DFT results

r2SCAN meta-GGA gives a neutral missing phosphorus atom (v_{P}) in As1 P2 Rb2 (space group Fmmm) (supercell size: 30 atoms) (remark: doubtful) a calculated widest gap near the Fermi level of 0.376 eV.

r2SCAN meta-GGA gives the (110) surface of Sr4PbS5 (space group I4/m) (6.7 Å film) an ionization potential of 4.20 eV.

HSE06 hybrid DFT gives Cr1 P1 Ta1 (space group P-62m) a calculated band gap of 0.00 eV.

r2SCAN meta-GGA gives Cs1 Sb1 Sn1 (11-20) (space group P6₃mc) (slab thickness = 4.5 Å) a calculated smallest direct gap of 1.056 eV.

r2SCAN meta-GGA predicts that a neutral missing scandium atom (v_{Sc}) (next to 2 Al, 4 In and 6 Sc) in Al1 In2 Sc5 (space group I4/mmm) (supercell size: 32 atoms) has a density of states within about 0.4 eV of the Fermi level of 1.051 states/eV per atom.

r2SCAN meta-GGA predicts that a neutral missing potassium atom (v_{K}) (next to 4 K and 6 Tl) in K1 Tl1 (space group Cmce) (supercell of 24 atoms, under thallium-rich conditions) has a formation energy of 0.69 eV.

SCAN gives K2MgSnTe4 (space group I-42m) an electron effective mass of 0.40 m_e.

r2SCAN meta-GGA gives Hg1 O3 Zn2 (010) (space group Fdd2) (slab thickness = 15.3 Å) an electron affinity of 5.22 eV.

HSE06 hybrid DFT predicts that Ca3 In1 N3 (0001) (space group P6₃/m) (slab thickness = 12.5 Å) has a calculated band gap of 1.60 eV.

rVV10 gives a neutral missing hafnium atom (v_{Hf}) (site 1 of 2) in Hf2 Nb1 S10 Zr2 (space group P3m1) (supercell size: 45 atoms, reference: pure elements) a formation energy of 7.13 eV.

DFT-LDA gives rhodium at the cobalt position (Rh_{Co}) in Co1 In1 Sc3 (space group P6₃/mmc) (1 out of 6) a density of states within about 0.4 eV of the Fermi level of 0.884 states/eV per atom.

LAK gives aluminum at the zinc position (Al_{Zn}) (site 1 of 3) in Cd3 S5 Se1 Zn3 (space group P1) (1 out of 6) (remark: doubtful: it includes the strain energy of another functional's geometry) a substitution energy of 1.14 eV.

r2SCAN meta-GGA predicts that cobalt at the nickel position (Co_{Ni}) in B1 La1 Ni1 Rh2 (space group P2/m) (1 out of 6) has a lattice constant a of 4.075 Å, a lattice constant b of 4.258 Å, a lattice constant c of 4.260 Å, a mean distance from the doped site to its 2 nearest neighbours of 2.003 Å and a change in volume per atom of -0.280 %.

DFT-LDA gives Na2LaSbS4 (space group P2/m) (remark: doubtful) an electron effective mass of 0.29 m_e.

HISS predicts that Al4 Ca1 Pt1 (110) (space group Cmcm) (slab thickness = 12.1 Å) (remark: doubtful: the cells may differ in a second way, such as a distortion that only some of them made, so their differences needn't come from the stated change) has a work function of 3.66 eV.

rev-vdW-DF2 gives Fe1 Ti2 (110) (space group I4/mmm) (slab thickness = 12.5 Å) (remark: doubtful: it includes the strain energy of another functional's geometry) a surface energy of 2.15 J/m2.

r2SCAN+SOC predicts that Mg2 Rh1 Sr1 (11-20) (space group R3m) (slab thickness = 9.2 Å) (remark: doubtful: it includes the strain energy of another functional's geometry) has a surface energy of 0.77 J/m2.

GGA-PBEsol predicts that B1 Ca2 Rh6 (111) (space group Fm-3m) (slab thickness = 9.3 Å) has a work function of 3.98 eV.

HSE06 hybrid DFT predicts that P4 Ru6 Sc1 (space group P-6m2) has a density of states within about 0.4 eV of the Fermi level of 0.302 states/eV per atom.

vdW-DF predicts that Ba2 Cu1 Zn1 (11-20) (space group R3m) (slab thickness = 8.9 Å) has a work function of 1.24 eV.

r2SCAN meta-GGA gives a neutral Zr vacancy in ZrCo4Au (space group F-43m) (24-atom cell) a density of states within about 0.4 eV of the Fermi level of 0.935 states/eV per atom, a spin polarisation near the Fermi level of -54.23 %, a net spin moment of the cell of 27.05 μB and a largest spin moment on one atom of 1.923 μB.

r2SCANh predicts that a neutral missing fluorine atom (v_{F}) (3-fold site) in Ca1 F8 Li1 U1 (space group I-4) (supercell size: 33 atoms) has a calculated widest gap near the Fermi level of 2.365 eV, a calculated gap between filled and empty levels of 0.113 eV, a net spin moment of the cell of 4 μB and a largest spin moment on one atom of 1.253 μB.

r2SCAN meta-GGA predicts that Y2IrGa3 (space group P63/mmc) has a density of states within about 0.4 eV of the Fermi level of 0.406 states/eV per atom.

r2SCAN+D3(BJ) predicts that a sheet of CaPS3 (space group R-3) (3 layers) has an electron effective mass of 0.63 m_e.

HSE06 hybrid DFT gives a neutral missing gallium atom (v_{Ga}) (8-fold site) in Ga3 La1 Mg4 (space group P4/mmm) (supercell size: 32 atoms) a density of states within about 0.4 eV of the Fermi level of 0.302 states/eV per atom.

HSE06 hybrid DFT predicts that ordered In₀.₅Al₀.₅N (space group Pna2₁) has a volume of 12.7 Å³/atom.

vdW-DF-C09 gives Cr1 P1 S4 (space group C2/m) a calculated widest gap near the Fermi level of 0.609 eV and a calculated gap between filled and empty levels of 0.609 eV. In experiments on it, the optical gap is 1.4 eV (optical absorption edge).

r2SCAN meta-GGA predicts that Ag2 I4 Te1 (space group I4/m) has a calculated band gap of 1.76 eV.

GGA-PBEsol predicts that Mg1 O5 V2 (space group Cmcm) has a volume of 12.6 Å³/atom.

PET-OMAD-S (machine-learned potential) gives Hg substituting for Au in Au3Ag3Al2 (space group P-62m) (1 in 9) a substitution energy of 0.81 eV.

GGA-PBEsol predicts that Hf substituting for Nb in delta′-NbN (space group P63/mmc) (1 in 18) has a substitution energy of -0.97 eV.

PBEsol+U predicts that gallium at the vanadium position (Ga_{V}) in Ca1 O6 V2 (space group C2/m) (1 out of 6) has a net spin moment of the cell of 2 μB and a largest spin moment on one atom of 1.134 μB.